Crystal, Space group, System, experimental value, Method, Remark, Result
TlHg3O2, Pmma, -, -, MACE-MPA-0 (machine-learned potential), doubtful: it relaxed to a cell whose proportions differ from the given one's by over 8%, min. optical phonon freq. at Γ (imag. as negative) -211.2 cm⁻¹
CsGaTe2, C2/c, -3% biaxial strain in the (010) plane, -, PBEsol, -, lattice parameter a 11.48 Å; lattice constant b 12.19 Å; unit-cell parameter c 17.32 Å; theoretical density 5.091 g/cm³; avg. NN distance r_NN 2.885 Å; minimum first-shell distance around Ga 2.597 Å
ordered W0.5Mo0.5N, Pmm2, -0.75% uniaxial strain along [010], -, r2SCAN+rVV10, -, computed band gap 0.00 eV
PbSi5C6, P3m1, -, -, GLLB-SC, -, electron band mass 0.48 m0
SnSSe, P2/m, -, -, vdW-DF-cx, -, V/N 24.2 Å3/atom
TaW4CN4, P-6m2, +2% biaxial strain in the (0001) plane, -, revPBE, "doubtful: the k-mesh, or the interpolation on it, may be too coarse", density of electronic states g(E) within roughly 0.2 eV on either side of the Fermi level 0.407 states/eV per atom
orthorhombic LaInO3, -, -, -, PBE, -, E_form -2.52 eV per atom
open-framework Si (Si24), -, -, "Si (Fd-3m): volume 20.02 Å³/atom (300 K, diffraction)", EDIP (force field), -, V/N 22.3 Å3/atom
rhombohedral BiAlO3, -, -1% biaxial strain in the (0001) plane, -, r2SCAN, -, V/N 10.8 Å3/atom
ordered Sc0.5Al0.5N, I41/amd, -, -, PBE, -, V/N 10.1 Å3/atom
NiCO3, R-3c, +0.5% biaxial strain in the (0001) plane, -, PBEsol, -, net magnetization 0.00 μ_B/atom
Al3Ga2PAs4, R3m, -, -, GFN1-xTB (tight binding), -, bulk modulus 63 GPa